DFT results

ZrTa<sub>5</sub>B<sub>6</sub> (space group C2/m, #12), -2% biaxial strain in the (001) plane | r2SCAN | unit cell dimension a 10.66 angstrom | b 3.209 angstrom | c lattice constant 9.289 angstrom | density 12.13 g cm⁻³ | average nearest-neighbor distance 2.272 angstrom | shortest center-to-vertex distance in the Ta coordination polyhedron 2.254 angstrom
Be3HgSe4 (space group P-43m) | SCAN | E<sub>f</sub> -0.67 eV/atom
MnFeCo<sub>3</sub>Ni<sub>3</sub> (space group C2/m, #12) | PBEsol | frequency of the lowest Γ-point optical mode (negative values denote imaginary frequencies) 133.3 cm^-1
TiAlCu<sub>3</sub> (space group R-3m, #166), R-3m order with 57% unlike pairs | BEEF-vdW (remark: doubtful: it includes the strain energy of another functional's geometry) | E<sub>f</sub> -0.13 eV/atom
CaMnF<sub>6</sub> (space group P312, #149) | PBEsol | frequency of the lowest Γ-point optical mode (negative values denote imaginary frequencies) 71.42 cm^-1
Mn2AlB2 MAB phase (space group Cmmm), -1.2% biaxial strain in the (001) plane | HSE06 | V/N 8.6 A^3/atom [experimental value: unstrained Mn2AlB2 (Cmmm): volume 9.35 Å³/atom (diffraction)]
C6H18SSi2 (space group C2/c), at 8 GPa | rVV10 | electron effective mass m* 0.61 m_e
LiMnAsO (space group Pmma, #51) | WC | total magnetic moment per atom 0.00 μB/atom
LaPt<sub>2</sub>Ga (space group P6<sub>3</sub>/mmc, #194) | LDA (remark: doubtful: it includes the strain energy of another functional's geometry) | E<sub>f</sub> -0.94 eV/atom
Ga3PAs2 (space group Immm) | HSE06 | V/N 18.2 A^3/atom
NaCl-type NpS, +2.4% biaxial strain in the (001) plane, other dimensions held | HSE06 (remark: doubtful: the cells may be in different spin or electronic states, so their differences needn't come from the stated change) | total magnetic moment per atom 2.10 μB/atom
Pt<sub>7</sub>Cu (space group Fm-3m, #225), +2% uniaxial strain along [111] | MN15-L | density of states within about 0.2 eV of the Fermi energy 1.258 states/eV per atom
WPtS<sub>4</sub> (space group P2/m, #10) | r2SCAN+rVV10 | V/N 19.2 A^3/atom
ordered ScP<sub>0.5</sub>Sb<sub>0.5</sub> (space group P6<sub>3</sub>/mmc, #194), on the lattice of Sc2PBi | HSE06 | density of states within about 0.2 eV of the Fermi energy 0.173 states/eV per atom | polycrystalline shear modulus in the Voigt-Reuss-Hill approximation 49.67 GPa | VRH Young's modulus 122.4 GPa | elastic constant C<sub>11</sub> 124.2 GPa | elastic constant C<sub>12</sub> 40.87 GPa | elastic constant C<sub>13</sub> 53.78 GPa
Sr3Ag2Zn2Sb4 (space group P-3m1) | SOGGA | frequency of the lowest Γ-point optical mode (negative values denote imaginary frequencies) 23.79 cm^-1
monoclinic Ga<sub>2</sub>Se<sub>3</sub>, +2% uniaxial strain along [001], other dimensions held | r2SCAN | average nearest-neighbor distance 2.392 angstrom | shortest center-to-vertex distance in the Se coordination polyhedron 2.339 angstrom | distance from Se to its farthest first-shell neighbor 2.481 angstrom
GeSn2S3Se3 (space group R3) | rev-vdW-DF2 | E<sub>f</sub> -0.34 eV/atom
C18H10Cl2O2Se2 (space group P21/c) | HSE06+D3 | density 2.009 g cm⁻³ | average nearest-neighbor distance 1.272 angstrom | unit cell dimension a 4.758 angstrom | b 16.32 angstrom | c lattice constant 10.42 angstrom | lattice angle β of the conventional cell 95.30 deg
Cr<sub>2</sub>Al (space group I4/mcm, #140) | r2SCAN | V/N 13.2 A^3/atom
Cd<sub>2</sub>ZnSe<sub>2</sub>Te (space group P3m1, #156) | LDA | electron effective mass m* 0.05 m_e
Sn<sub>2</sub>Cd<sub>6</sub>S<sub>7</sub>Se (space group P3m1, #156) | TASK | theoretical band-gap energy 1.86 eV
MnFe<sub>4</sub>Pt<sub>3</sub> (space group Pm, #6), +2% biaxial strain in the (001) plane | r2SCAN (remark: doubtful: the cells may differ in a second way, such as a distortion that only some of them made, so their differences needn't come from the stated change) | V/N 14.0 A^3/atom
Fe<sub>2</sub>Co<sub>3</sub>Cu<sub>3</sub> (space group P-4m2, #115) | PET-OMat-S (machine-learned potential) | incompressibility 161 GPa
CoNi<sub>3</sub> (space group I4/mmm, #139) | r2SCAN | frequency of the lowest Γ-point optical mode (negative values denote imaginary frequencies) 205.1 cm^-1